YFeO3 (yttrium orthoferrite) in P4mm by r2SCAN (remark: not the ground state) → atomic volume 12.9 A^3/atom [measured: YFeO3 (Pnma): volume = 11.19 Å³/atom (diffraction)]
Ti2MgC in R3m by r2SCAN → atomic volume 15.5 A^3/atom
AlNi2V in P4/mmm, -2% biaxial strain in the (001) plane by HISS → atomic volume 11.4 A^3/atom
ZrAgCu2LiSe4 in P-42m by PET-MAD-S 1.6 (machine-learned potential) → atomic volume 23.3 A^3/atom
Pt2La3O7 in I4/mmm by r2SCAN → atomic volume 14.2 A^3/atom
HFeOSe in Pm, -3% biaxial strain in the (010) plane by PBEsol → atomic volume 12.1 A^3/atom
BiGaO2 in C2/m by MACE-MPA-0 (machine-learned potential) → atomic volume 15.0 A^3/atom
Ga5Sc4Sr in P4/mmm by BEEF-vdW → atomic volume 20.8 A^3/atom